Calculated properties

compound	space group	system	functional	remark	result	experiment
Ba6RhPdAu2	R3	-	DFT-r2SCAN	-	field gradient Vzz (Rh) 0.03 ×10²¹ V/m²	-
Na2Ti2Sb2O	I4/mmm	-	r2SCAN0	-	formation energy -1.3 eV per atom	-
tetragonal ScCo4Al3	No. 123	-	r2SCAN with spin–orbit coupling	-	magnetic anisotropy constant 0.12 MJ/m³; magnetic anisotropy energy 0.019 meV per magnetic atom	-
amorphous Si40N40O20 (at.%)	-	substitutional nickel on the silicon site (Ni(Si))	DFT-HSE06	this method missed its lab check in oxides; a learned potential made the glass; only 3 of 6 sites gave a value	standard deviation over sites of the vertical level above valence band (charge +1 to 0) 0.56 eV	-
α-quartz SiO2	P3221	Al on Si's site next to Al on Si's site	DFT-HSE06	-	binding energy (positive if they attract) (between neutral defects) 0.50 eV	-
orthorhombic Ba2P	No. 58	-	r2SCAN+rVV10	-	energy above hull 53 meV/atom; cohesive energy 3.67 eV/atom; states at Fermi level 0.09 per eV per atom; unenhanced Sommerfeld coefficient 0.63 mJ/(mol K²); density 3.73 g/cm³	-
trigonal LaIr2O6	No. 162	-	r2SCAN shifted to the HSE06 gap	-	refractive index at 589 nm 1.18	-
rock-salt YS	Fm-3m	-	rVV10	-	isotropic shear modulus 42.0 GPa; isotropic Young's modulus 110 GPa; isotropic Poisson's ratio 0.305; elastic constant C12 27.3 GPa; elastic constant C13 27.3 GPa	shear modulus = 48.88 GPa (single crystal, isotropic average of ultrasonic single-crystal elastic constants), Young's modulus = 125.5 GPa (single crystal, isotropic average of ultrasonic single-crystal elastic constants), Poisson's ratio = 0.284 (NaCl type, polycrystal), C12 = 20 GPa
rhombohedral GaAlF6	No. 148	substitutional magnesium on the gallium site (Mg(Ga)), Δμ at the growth limit of lowest defect ΔHf	r2SCAN with HSE06 band edges	further charges may be stable	formation energy with Fermi level at valence band top (charge 0) 0.97 eV	-
cubic EuSn3	No. 221	-	r2SCAN+U	-	Neel temperature 40 K; mean field temperature 51 K; magnon bandwidth 6.3 meV	Néel temperature = 36.5 K (in 6.5 kOe field, magnetic measurements)
tetragonal MgIn2GeN4	No. 121	-	DFT-r2SCAN	-	hole polaron mass 1.5 m_e	-
amorphous La20Al20O60 (at.%)	-	gold interstitial defect (Au(i))	DFT-HSE06	this method failed its lab check; a learned potential made the glass	standard deviation over sites of the transition level above valence band (+2/+1) 0.17 eV; standard deviation over sites of the transition level above valence band (+1/0) 0.24 eV; standard deviation over sites of the transition level above valence band (0/-1) 0.19 eV; standard deviation over sites of the transition level above valence band (+1/-1) 0.19 eV	-
tetragonal Sc2FeAl8	No. 123	-	DFT-r2SCAN	-	Neel temperature 576 K; fastest magnon speed 180 km/s	-
BaGa2Si2O8	C2/c	interstitial H	r2SCAN with HSE06 band edges	-	transition level above valence band (+1/0) 4.36 eV; transition level below conduction band (+1/0) 1.63 eV; transition level above valence band (0/-1) 4.39 eV; transition level below conduction band (0/-1) 1.60 eV	-
Y2MnIr2	Immm	193Ir Mössbauer spectrum	DFT-r2SCAN	-	quadrupole splitting (Ir) -4.89 mm/s; field gradient Vzz (Ir) -29.9 ×10²¹ V/m²; field gradient's asymmetry (Ir) 0.61	-
orthorhombic LaMnGe2	No. 63	-	r2SCAN with spin–orbit coupling	-	orbital moments (spins along b, La) -0.002 μB; orbital moments (spins along b, Mn) 0.011 μB; orbital moments (spins along c, La) -0.002 μB; orbital moments (spins along c, Mn) 0.015 μB	-